Computed values

27R-SiC [R3m] by r2SCANh → volume per atom 10.3 Å3/atom [observed: volume 10.34 Å³/atom (27-layer polytype, diffraction)]